{"formula": "ordered ZnSe0.25Te0.75", "sg": "#121", "xc": "DFT-HSE06", "average electron effective mass [m0]": 0.12}
{"formula": "Ni2AgAl3", "sg": "#65", "xc": "DFT (LDA)", "remark": "without LO-TO splitting", "ω_max(Γ) [cm⁻¹]": 356}
{"formula": "monoclinic wolframite-type CuWO4", "sg": "P2/c", "case": "+3% biaxial strain in the (010) plane", "xc": "PET-OMat-S (machine-learned potential)", "remark": "not the ground state; without LO-TO splitting", "ω_max(Γ) [cm⁻¹]": 858, "experimental value": "unstrained CuWO4 (P-1): highest zone-centre phonon = 906 cm⁻¹ (single crystal, Raman scattering)"}
{"formula": "AgZn2AlS4", "sg": "#121", "xc": "DFT-PBEsol", "orientationally averaged electronic relative permittivity ε_r,∞": 6.189, "isotropically averaged refractive index n(λ → ∞)": 2.488, "signed birefringence (n_ε − n_ω)": -0.022}
{"formula": "Ag2ZnGeS4", "sg": "I-42m", "xc": "DFT-HSE06", "calculated VBM–CBM gap [eV]": 1.73, "experimental value": "band gap = 2.5 eV (tetragonal)"}
{"formula": "MgRhCu2", "sg": "#119", "xc": "rSCAN", "enthalpy of formation [eV per atom]": -0.16}
{"formula": "AgInS2", "sg": "Pmn21", "xc": "rev-vdW-DF2", "volume [Å³/atom]": 25.4, "experimental value": "AgInS2 (R-3m): volume = 19.76 Å³/atom (diffraction)"}
{"formula": "CoPdSi", "sg": "F-43m", "xc": "SOGGA", "enthalpy of formation [eV per atom]": -0.45}
{"formula": "GeMoCSn", "sg": "#115", "xc": "DFT-PBEsol", "enthalpy of formation [eV per atom]": 0.68}
{"formula": "RbAgSi2", "sg": "#123", "xc": "DFT-PBEsol", "lowest ω_opt(Γ) (< 0 if imaginary) [cm⁻¹]": 27.58}
{"formula": "InGaAlP3", "sg": "#186", "xc": "DFT-r2SCAN", "lattice constant a [angstrom]": 3.955, "lattice parameter c [angstrom]": 19.60, "calculated density [g/cm^3]": 3.808, "mean distance to the closest neighbouring atom [angstrom]": 2.396}
{"formula": "VRe", "sg": "#221", "xc": "DFT-PBEsol", "λ_ep": 0.358, "conduction-electron mean free path at 300 K [nm]": 11.56}
{"formula": "Ag2AuCu2", "sg": "#8", "xc": "optB88-vdW", "remark": "doubtful: it includes the strain energy of another functional's geometry", "enthalpy of formation [eV per atom]": 0.03}
{"formula": "MgZn4SSe4", "sg": "I-4m2", "case": "+2% uniaxial strain along [001], other dimensions held", "xc": "vdW-DF3-opt2", "strain energy per atom [meV/atom]": 1.600, "σ_uniaxial (tensile > 0) [GPa]": 1.618}
{"formula": "rhombohedral nickel carbide", "xc": "DFT-HSE06", "lowest ω_opt(Γ) (< 0 if imaginary) [cm⁻¹]": 137.2}
{"formula": "MgAs2O6", "sg": "P-31m", "xc": "DFT-r2SCAN", "average electron effective mass [m0]": 0.38}